First-principles data

crystal  space group  case  theory  remark  result  experimental value
In₂Ga₂AlN₅  #20  -  DFT (PBE)  -  average electron effective mass 0.10 m_e  -
LaBiAl₂O₆  #155  -  HSE06@PBE  -  theoretical direct band gap 4.014 eV  -
LaYO₃  #156  +3% biaxial strain in the (0001) plane  PET-MAD-S 1.6 (machine-learned potential)  -  mean atomic volume 15.3 Å^3/atom  -
cubic ZnS  -  +1.5% shear strain between [001] and [110]  PET-MAD-S 1.6 (machine-learned potential)  -  elastic strain energy 0.627 meV/atom; shear stress τ 0.699 GPa  -
ThSbS  #129  -  r2SCAN+SOC  -  mean atomic volume 25.2 Å^3/atom  -
WZ InP  -  -  PET-OMAD-S (machine-learned potential)  -  mean atomic volume 25.4 Å^3/atom  InP (F-43m): volume 25.03 Å³/atom (diffraction)
α-CsCl  Pm-3m  -1.5% biaxial strain in the (111) plane  DFT (PBE)  without LO-TO splitting  highest-frequency Γ mode without LO–TO splitting 84 1/cm  CsCl (Pm-3m): highest zone-centre phonon 101 cm⁻¹ (film, far-infrared transmission)
Cu2CoO3  P21/m  -  PBE+U  -  mean atomic volume 10.6 Å^3/atom  Cu2CoO3 (Pmmn): volume 9.98 Å³/atom (diffraction)
BaSrTi₂O₆  #123  +1% uniaxial strain along [001]  DFT (PBEsol)  doubtful  directional harmonic mean hole mass ⟨1/mh*⟩⁻¹ 1.141 m_e  -
MgSc  #221  on the lattice of MgEr  r2SCAN meta-GGA  without LO-TO splitting  highest-frequency Γ mode without LO–TO splitting 221 1/cm  -
Ga₃InN₄  #221  -  DFT (PBE)  -  electronic DOS in a window of about ±0.2 eV centered on the Fermi energy 0.059 states/eV per atom  -
HfSn₃O₈  #47  -  GLLB-SC  -  average electron effective mass 0.31 m_e  -
Sn2GeTe3  P-3m1  +2% biaxial strain in the (0001) plane  DFT (PBEsol)  doubtful  elastic strain energy 2.630 meV/atom  -
MgZnO₂  #8  -  DFT (PBE)  -  minimum first-shell distance around O 1.979 Å; maximum first-shell bond length around oxygen 2.016 Å  -
WMoO₆  #99  +1.6% uniaxial strain along [100]  DFT (PBE)  -  min. optical phonon freq. at Γ (imag. as negative) -383.6 1/cm  -
Sc₅CoSb₃  #193  -  MACE-MPA-0 (machine-learned potential)  -  mean atomic volume 21.3 Å^3/atom  -